1. Pb2ZrTiO6 [I4mm]: HSEsol computed band gap 3.32 eV
2. ScAlO3 [R3c], +1% uniaxial strain along [1-100]: r²SCAN lattice parameter along the a axis 5.102 Å, length of lattice vector c 13.13 Å, density ρ 4.067 g/cc, mean nearest-neighbor separation 1.911 Å, shortest Al–X distance (X in the first shell) 1.869 Å, maximum distance from Al to its first-shell neighbors 1.984 Å; vs experimental value: unstrained ScAlO3 (perovskite, Pnma): density = 4.28 g/cm³
3. galena (PbS) [Fm-3m]: GGA-PBE B0 53 GPa; vs experimental value: bulk modulus = 62 GPa (298 K, adiabatic)
4. SnSi9 [I-4m2]: GGA-PBE (remark: doubtful: the gap is so narrow that the bands may be inverted) mh* (harmonic average over directions) 0.210 m₀
5. SrIn2Ag [P4/mmm], +3% strain applied along the [100] axis: PET-OMat-S (machine-learned potential) strain energy 2.009 meV/atom, axial stress under uniaxial loading (tensile positive) 0.761 GPa
6. ZrTiNbN3 [Imm2], uniaxial [100] strain of -2.25%, laterally clamped: r²SCAN electronic density of states near the Fermi level (within about 0.2 eV) 0.389 states/eV per atom
7. ZnO, biaxially strained by -3% in the (11-20) plane: GGA-PBE lattice parameter along the a axis 3.242 Å, length of lattice vector c 5.147 Å, density ρ 5.594 g/cc, mean nearest-neighbor separation 1.989 Å, shortest Zn–X distance (X in the first shell) 1.989 Å, maximum distance from Zn to its first-shell neighbors 1.996 Å; vs experimental value: unstrained ZnO (wurtzite, P63mc): a = 3.25, c = 5.213 Å (298 K), density = 5.675 g/cm³ (298 K, X-ray)
8. TaNbC2 [P-6]: AM05 V/N 11.9 Å^3/atom
9. Mg3PAs [Cmme]: r²SCAN mh* (harmonic average over directions) 0.540 m₀
10. Mg4PBr5 [P-62m]: PET-OMAD-S (machine-learned potential) modulus of rigidity (Hill average) 9.91 GPa, Hill-averaged Young's modulus 26.75 GPa, elastic stiffness constant C11 38.37 GPa, elastic stiffness constant C12 31.77 GPa, elastic stiffness constant C13 13.12 GPa, elastic stiffness constant C33 75.85 GPa
11. zinc-blende BeSe [F-43m]: PBE+D3(BJ) (remark: without LO-TO splitting) highest phonon wavenumber at q = 0 (without LO–TO splitting) 519 cm-1; vs experimental value: BeSe (F-43m): highest zone-centre phonon = 501 cm⁻¹ (film, Raman scattering)
12. LuYTi2O6 [P4/mmm], same cell size and shape as LuYAl2O6: GGA-PBE computed band gap 0.00 eV
13. In5Ga3P3Sb5 [Pm], -1.2% biaxial strain in the (100) plane: GGA-PBEsol strain energy 2.153 meV/atom, ⟨σ∥⟩ (tension positive) -1.016 GPa
14. Al4Te2SeS [P3m1], biaxially strained by -0.8% in the (0001) plane: PBE+D3(BJ) strain energy 1.120 meV/atom, ⟨σ∥⟩ (tension positive) -0.814 GPa
15. CaRuO2S [P4/mmm], same cell size and shape as SrRuO2S: GGA-PBE (remark: doubtful) magnetization M 0.12 μB/atom
16. WMo2Si6 [C222], biaxially strained by -1.5% in the (001) plane: GGA-PBE maximum distance from Mo to its first-shell neighbors 2.650 Å, lattice strain Δd/d0 of the (001) planes 0.965 %